Calculated properties

compound & space group & method & result & experiment \\
\hline
Ca6HfO8 & Fm-3m & HSE & computed least direct gap 5.85 eV; computed band gap with spin-orbit coupling 5.80 eV & - \\
MgSb4Te7 & P-3m1 & HSE06+D3 & computed least direct gap 0.36 eV; computed band gap with spin-orbit coupling 0.05 eV; density 6.59 g/cm³; energy above competing phases 8 meV/atom & - \\
Lu$_{4}$Zr$_{3}$O$_{12}$ & P$\bar{1}$ & HSE & computed least direct gap 5.91 eV & - \\
LuScSiO$_{5}$ & C2/c & HSE & computed least direct gap 6.31 eV & - \\
SnTe$_{8}$Se$_{7}$O$_{32}$ & P1 & r²SCANh & computed least direct gap 4.19 eV; computed band gap with spin-orbit coupling 4.08 eV; density 4.76 g/cm³; energy above competing phases 31 meV/atom & - \\
ordered CdSe$_{0.25}$S$_{0.75}$ & Pmn2$_{1}$ & HSE & computed least direct gap 2.04 eV; computed band gap with spin-orbit coupling 1.99 eV & - \\
Tl$_{6}$CdBr$_{8}$ & Fm$\bar{3}$m & HSE & computed least direct gap 2.92 eV & - \\
YTiSbO$_{6}$ & P$\bar{3}$1c & HSE & computed least direct gap 4.81 eV & - \\
Sc$_{2}$Te$_{3}$ (scandium sesquitelluride) & Fddd & HSE & computed least direct gap 0.70 eV; computed band gap with spin-orbit coupling 0.36 eV & - \\
Fe$_{5}$(PO$_{4}$)$_{4}$ & P$\bar{1}$ & HSE & computed least direct gap 1.44 eV; density 3.51 g/cm³; energy above competing phases 7 meV/atom & - \\
tetragonal Tl₂HgSnTe₄ & I4̄2m, tetragonal & HSE & computed least direct gap 1.05 eV; density 7.58 g/cm³; energy above competing phases -8 meV/atom & - \\
GeS & R3m & r²SCAN+rVV10 & computed least direct gap 0.52 eV & GeS (Pnma): smallest direct gap 1.59 eV (single crystal, 295 K, photoreflectance) \\
CrSiSe$_{3}$ & R$\bar{3}$ & HSE & computed least direct gap 2.37 eV & - \\
SnGeO4 & P21/c & HSE & computed least direct gap 3.14 eV; computed band gap with spin-orbit coupling 3.14 eV; density 6.68 g/cm³; energy above competing phases 36 meV/atom & - \\
K$_{2}$Na$_{2}$OBr$_{2}$ & I4/mmm & HSE & computed least direct gap 3.30 eV; computed band gap with spin-orbit coupling 3.29 eV & - \\
HgAu$_{2}$GeSeS$_{3}$ & Cm & HSE & computed least direct gap 1.19 eV; computed band gap with spin-orbit coupling 1.12 eV & - \\
willemite-type zinc orthogermanate & - & HSE & computed least direct gap 4.07 eV & band gap 4.68 eV \\
PbTiO$_{4}$ & I4$_{1}$md & r²SCAN+rVV10 & computed least direct gap 1.56 eV & - \\
cubic double perovskite barium yttrium niobate & - & HSE & computed least direct gap 4.50 eV; computed band gap with spin-orbit coupling 4.48 eV & band gap 3.8 eV (powder, diffuse reflectance) \\
LaC$_{2}$BrO$_{6}$ & C2/c & HSE & computed least direct gap 5.01 eV; computed band gap with spin-orbit coupling 4.92 eV & - \\
CuRhSnS4 & Imma & HSE & computed least direct gap 1.61 eV; computed band gap with spin-orbit coupling 1.56 eV & - \\
RbNbO$_{3}$ (rubidium niobate) & C2/m & HSE & computed least direct gap 4.51 eV; computed band gap with spin-orbit coupling 4.45 eV & - \\
PbCN$_{2}$ (lead carbodiimide) & Pnma & HSE & computed least direct gap 2.87 eV; computed band gap with spin-orbit coupling 2.37 eV & - \\
olivine-type Ca$_{2}$SnS$_{4}$ & - & HSE & computed least direct gap 3.45 eV; computed band gap with spin-orbit coupling 3.43 eV & Ca2SnS4 (orthorhombic): band gap 2.32 eV \\